| formula | space group | system | functional | remark | highest optical phonon frequency at Γ [cm^-1] | expt. |
|---|---|---|---|---|---|---|
| cubic CuBC$_4$N$_4$ | P$\bar{4}$3m | under biaxial strain of -2.4% in the (001) plane | GGA-PBEsol | without LO-TO splitting | 2270 | - |
| rhombohedral CdZn$_3$Se$_4$ | R3m | under biaxial strain of +2.4% in the (11$\bar{2}$0) plane | PET-OMAD-S (machine-learned potential) | without LO-TO splitting | 222 | - |
| orthorhombic W$_5$Pt | Cmmm | - | r²SCAN | without LO-TO splitting | 202 | - |
| tetragonal BaO$_2$ | - | uniaxially strained by +1.5% along [110] | GGA-PBEsol | without LO-TO splitting | 920 | unstrained BaO2 (I4/mmm): highest zone-centre phonon = 843 cm⁻¹ (powder, Raman) |
| rhombohedral GaSF | R3m | P = 8 GPa | BLYP+D3(BJ) | without LO-TO splitting | 600 | - |
| tetragonal Cd$_4$Cu | I4/mmm | - | GGA-PBEsol | without LO-TO splitting | 158 | - |
| CaLaAuCu | F-43m | - | r²SCAN | without LO-TO splitting | 174 | - |
| monoclinic Sc$_4$NbTe$_4$ | C2/m | - | GGA-PBEsol | without LO-TO splitting | 238 | - |
| triclinic NiWO$_4$ | P$\bar{1}$ | - | HSE06 | not the ground state; without LO-TO splitting | 915 | NiWO4 (wolframite, monoclinic P2/c): highest zone-centre phonon = 890 cm⁻¹ (powder, Raman spectroscopy) |
| monoclinic GaAl$_3$As$_2$PSb | Pm | +1% biaxial (001) strain at constant perpendicular cell length | HSE06 | without LO-TO splitting | 406 | - |
| monoclinic GaAl$_3$As$_3$Sb | Cm | under biaxial strain of -1% in the (100) plane | r²SCAN | without LO-TO splitting | 365 | - |
| rhombohedral Ag$_5$Sn | R32 | under biaxial strain of +2.4% in the (10$\bar{1}$0) plane | r²SCAN | without LO-TO splitting | 139 | - |